Calculations on zinc-blende InSb (F-43m) (+1.6% uniaxial strain along [111]) with CHGNet 0.3.0+D3(BJ) (machine-learned potential) yield a strain energy of -0.101 meV per atom and a uniaxial stress (+ tensile, − compressive) of -0.047 GPa.

Calculations on La-123 (Cu3LaBa2O7) with PBE (remark: doubtful) yield a density of states N(E) averaged over approximately EF ± 0.4 eV of 0.359 states/eV per atom.

Calculations on Nowotny–Juza ZnLiN (+1.6% biaxial strain in the (110) plane, other dimensions held) with PBE+D3 yield a strain energy of 4.944 meV per atom and an avg. in-plane stress (+ = tension) of 4.402 GPa.

With mBJ, we obtain for Lu2Ga2AlN5 (I4mm) (remark: doubtful) an orientationally averaged effective hole mass (harmonic average) of 0.539 m_e.

Calculations on AuHgSn8 (C222) with PET-MAD-S 1.6 (machine-learned potential) yield a GH of 9.94 GPa and a polycrystalline Young's modulus (Hill) of 28.02 GPa.

With PBEsol, we obtain for CrAgS2 (R3m, no. 160) a unit-cell parameter a of 3.475 Å, a lattice parameter c of 19.99 Å, a density of 5.338 g/cm³, an average nearest-neighbor distance of 2.374 Å, a minimum first-shell distance around S of 2.354 Å and a longest S bond length in the first coordination shell of 2.643 Å. Experiment gives it a = 3.499, c = 20.549 Å (trigonal layered R3m, ceramic, 300 K, powder XRD).

Calculations on ZrCr2N3 (I4/mmm) with PW91 (remark: not the ground state) yield a magnetic moment per atom of 0.90 μB per atom.

Calculations on Ge3Si11 (Imm2) (at 6 GPa) with PBE yield an electron effective mass of 0.28 m_e.

Calculations on SnPb (R-3m, no. 166) (started as R3m) with PBEsol yield a ΔHf of 0.12 eV atom⁻¹.

With PBEsol, we obtain for Mo2W (Fmmm, no. 69) (+1.5% uniaxial strain along [001]) a longest Mo bond length in the first coordination shell of 2.743 Å and an average lateral strain of -0.454 %.

Calculations on TiW2N3 (I4/mmm) with PBEsol yield an average volume per atom of 9.8 A^3/atom.

Calculations on AlGa5P6 (P3m1, no. 156) with PBEsol yield a unit-cell parameter a of 3.849 Å, a lattice parameter c of 18.86 Å, a density of 3.854 g/cm³ and an average nearest-neighbor distance of 2.356 Å.

With PBEsol, we obtain for Cd2HgS2Se (Imm2, no. 44) (on the lattice of HgZn2S2Se) an orientationally averaged effective hole mass (harmonic average) of 0.150 m_e.

With PET-OMAD-S (machine-learned potential), we obtain for WVGe2 (Pmm2) a ΔHf of -0.02 eV atom⁻¹.

Calculations on MgGeFe4O8 (F-43m, no. 216) (no spin) with WC yield a density of states N(E) averaged over approximately EF ± 0.4 eV of 1.133 states/eV per atom.

Calculations on SnGe (I-4m2) (+2% uniaxial strain along [110], other dimensions held) with PBEsol yield a DOS(EF) of 0.448 states/eV per atom, a mean magnitude of the group velocity on the Fermi surface of 12.63 10⁵ m/s, a strain energy of 3.639 meV per atom and a uniaxial stress (+ tensile, − compressive) of 2.529 GPa.